Task: estimate the vdW-DF-cx result for SnGeS2Se2 (Pm, monoclinic).
Answer: theoretical band gap 0.3 eV

Q: What does GGA-PBE give for NbNaS2 (P63/mmc, hexagonal) (biaxially strained by -3% in the (10-10) plane)?
A: The theoretical band gap is 0.7 eV.

Q: What does HSE give for TiGe (F-43m)?
A: The theoretical band gap is 0.7 eV.

Task: estimate the GGA-PBE result for AlAs (biaxially strained by +2% in the (111) plane).
Answer: theoretical band gap 1.4 eV
In the lab, unstrained AlAs (F-43m) shows a band gap of 2.16 eV (298 K).

Task: estimate the GGA-PBE result for AlNbWC (P-3m1, trigonal).
Answer: theoretical band gap 0.0 eV

Task: estimate the DFT-LDA result for O3-NaRhO2 (R-3m) (+1.5% biaxial strain in the (0001) plane).
Answer: theoretical band gap 1.0 eV
Experimentally, unstrained NaRhO2 (R-3m) has a band gap of 1.8 eV (298 K, UV-vis diffuse reflectance).

Task: estimate the HSE result for ilmenite-type TiMgO3.
Answer: theoretical band gap 5.3 eV
When it is measured, the band gap is 3.7 eV (298 K).

Q: What does GW (G₀W₀@PBE) give for InAlN2 (P-6m2)?
A: The theoretical band gap is 1.3 eV.
In experiments on Al0.5In0.5N (alloy, wurtzite, P63mc), the optical gap is 2.56 eV (film, sputtered on sapphire, degenerate n-type 10^20-10^21 cm-3, Burstein-Moss shifted).

Task: estimate the GGA-PBE result for GaP.
Answer: theoretical band gap 1.5 eV
In experiments on it, the band gap is 2.26 eV (300 K).

Q: What does GGA-PBE give for hexagonal BN?
A: The theoretical band gap is 3.5 eV.
When it is measured, the band gap is 6.4 eV (hexagonal, approximate).

Q: What does r²SCAN give for Co6MgGe3Si3 (P-6m2, hexagonal) (biaxially strained by +2.4% in the (0001) plane)?
A: The theoretical band gap is 0.0 eV.

Task: estimate the GGA-PBEsol result for GeSi7 (Amm2, orthorhombic) (+1% biaxial strain parallel to (100), zero out-of-plane strain).
Answer: theoretical band gap 0.3 eV

Task: estimate the r²SCAN result for Sn3Cu5 (P-6m2, hexagonal).
Answer: theoretical band gap 0.0 eV

Q: What does PBE+D3(BJ) give for LiHS (Pmc21, orthorhombic) (uniaxial strain ε = -3% along [010])?
A: The theoretical band gap is 3.4 eV.

Q: What does HSE06@PBE give for ilmenite-type ZnGeO3 (R-3, rhombohedral)?
A: The theoretical band gap is 4.3 eV.

Task: estimate the GGA-PBE result for LiZn3SbO6 (R-3c).
Answer: theoretical band gap 1.6 eV